First-principles data

vdW-DF-cx gives W4S3Te5 (space group Pm) a volume per atom of 23.8 A^3/atom.
B3LYP predicts that CoZnTe2 (space group P-4m2) (+1.5% biaxial strain in the (001) plane) has a calculated electronic band gap of 2.30 eV.
PBEsol gives Cd5S3Se2 (space group R3m) a calculated E_g (direct) of 0.636 eV.
Experiment gives SiO2 (P3221) a volume of 12.54 Å³/atom (diffraction). LDA gives α-quartz silica (space group P3_221) a volume per atom of 12.3 A^3/atom.
PBE gives SnSi3O8 (space group C2) (remark: doubtful: it includes the strain energy of another functional's geometry) a formation energy of -2.30 eV atom⁻¹.
PBE predicts that Cs2MnSnTe4 (space group Fddd) has an electron effective mass of 0.35 mₑ.
Experimentally, CdZnSe2 (alloy, F-43m) has a band gap of 2.1 eV (experimental value quoted from Adachi's 2009 compilation). HSE06@PBE gives CdZnSe2 (space group P3m1) a calculated E_g (direct) of 1.660 eV.
PET-OMat-S (machine-learned potential) gives WMoO6 (space group Fm-3m) a lowest q = 0 optical phonon frequency ν_opt (minus sign if imaginary) of -183.7 cm^-1.
LDA gives HfIr2 (space group Fd-3m) a DOS(E_F) of 0.850 states/eV per atom, a G_Hill of 153.1 GPa, a Young's modulus E in the Hill approximation of 394.5 GPa, a second-order elastic constant C11 of 471.4 GPa, a second-order elastic constant C12 of 229.8 GPa and a second-order elastic constant C44 of 179.5 GPa.
PET-OMat-S (machine-learned potential) gives MgZn2O3 (space group P3m1) (+1.5% equibiaxial strain in (10-10)) a volume per atom of 12.5 A^3/atom.
PBE gives Ba2ZrTiO6 (space group P4/mmm) (at 16 GPa) (remark: doubtful) a hole effective mass (harmonic mean over directions) of 1.144 mₑ.
MS2 gives W2NbGe2Si4 (space group C2/m) a calculated electronic band gap of 0.00 eV.
r2SCAN predicts that Pb3SiO (space group Pm-3m) has a formation energy of -0.09 eV atom⁻¹.
PBEsol predicts that ZrV (space group Cmmm) has a volumetric mass density of 6.814 g/cm³, an average nearest-neighbor distance ⟨d_NN⟩ of 2.730 Å, an a of 3.360 Å, a b of 4.793 Å, a c of 4.303 Å and an average nearest-neighbor distance at the 14-coordinate V site of 3.016 Å.
In the lab, BaS (NaCl type, Fm-3m) at ambient pressure shows a smallest direct gap of 3.94 eV (single crystal, 2 K, direct gap at X point). HSE06 gives rock-salt BaS (space group Fm-3m) (at 3 GPa) a calculated E_g (direct) of 3.207 eV.
PBEsol predicts that K4CdP2 (space group R-3m) has a formation energy of -0.33 eV atom⁻¹.
PBE predicts that an ultrathin sheet of MoSSe (uniaxial Δa/a_0 = +3.6% at fixed transverse dimensions, with a the shortest lattice vector) (remark: doubtful) has an electron affinity (EA) of 4.00 eV.
rev-vdW-DF2 predicts that SnGeS2 (space group Pmn2_1) (applied [001]–[010] shear of +4.5%) has an average nearest-neighbor distance ⟨d_NN⟩ of 2.553 Å, a smallest first-neighbour distance of tin of 2.652 Å and a distance from Sn to its farthest first-shell neighbor of 2.672 Å.
PBE gives Bi2FeAlO6 (space group P4/mmm) a magnetization M of 0.25 Bohr magnetons per atom.
r2SCAN gives ScInN2 (space group P4/mmm) (-1% uniaxial strain along [110]) a lowest q = 0 optical phonon frequency ν_opt (minus sign if imaginary) of 157.2 cm^-1.
SevenNet-l3i5 (machine-learned potential) gives Ta3NbIr4 (space group I4/mmm) a K_0 of 274 GPa.
PBEsol predicts that hafnium monosilicide (HfSi) (space group Cmmm) has a N(E) within ~0.2 eV of E_F of 0.423 states/eV per atom and an average band velocity magnitude at E_F of 5.185 10⁵ m/s.
PBE gives Nb3MoN4 (space group Pm-3m) a volumetric mass density of 8.403 g/cm³, an average nearest-neighbor distance ⟨d_NN⟩ of 2.199 Å, an a of 4.399 Å and an average nearest-neighbor distance at the 6-coordinate Mo site of 2.199 Å.
r2SCAN predicts that Sr2HfZrO6 (space group Fm-3m) has a lowest q = 0 optical phonon frequency ν_opt (minus sign if imaginary) of -174.1 cm^-1.